First-principles data

skutterudite IrP3 by r²SCAN => shear modulus of elasticity 128 GPa, elastic modulus (E) 311 GPa
Sc4TiTaMo4C10 (R3m, rhombohedral) by r²SCAN => shear modulus of elasticity 132 GPa, elastic modulus (E) 339 GPa
Mg2Ga2Sb2TeSe (Pm) by r²SCAN+rVV10 => shear modulus of elasticity 22 GPa, elastic modulus (E) 57 GPa
Ti2VMo2C4 (P-3m1) by GGA-PBEsol => shear modulus of elasticity 159 GPa, elastic modulus (E) 403 GPa
Ni2Ga3 (P-3m1, trigonal) by r²SCAN => shear modulus of elasticity 77 GPa, elastic modulus (E) 196 GPa
ScMgPdIn (F-43m, cubic) by r²SCAN => shear modulus of elasticity 36 GPa, elastic modulus (E) 95 GPa
Ti2AsS (P-6m2) by r²SCAN => shear modulus of elasticity 86 GPa, elastic modulus (E) 212 GPa
Bi3SbO7 (P-1, triclinic) by r²SCAN => shear modulus of elasticity 45 GPa, elastic modulus (E) 115 GPa
cubic BaZrO3 (Pm-3m) by r²SCAN => shear modulus of elasticity 101 GPa, elastic modulus (E) 250 GPa [measured: shear modulus = 97.2 GPa (polycrystal, 96% dense, 298 K), Young's modulus = 243 GPa]
WMn3B4 (Pm, monoclinic) by r²SCAN => shear modulus of elasticity 188 GPa, elastic modulus (E) 453 GPa
Mg2ZnN2 (P3m1) by r²SCAN => shear modulus of elasticity 41 GPa, elastic modulus (E) 107 GPa
HoMg2S3 (P-3m1, trigonal) by r²SCAN+rVV10 => shear modulus of elasticity 56 GPa, elastic modulus (E) 139 GPa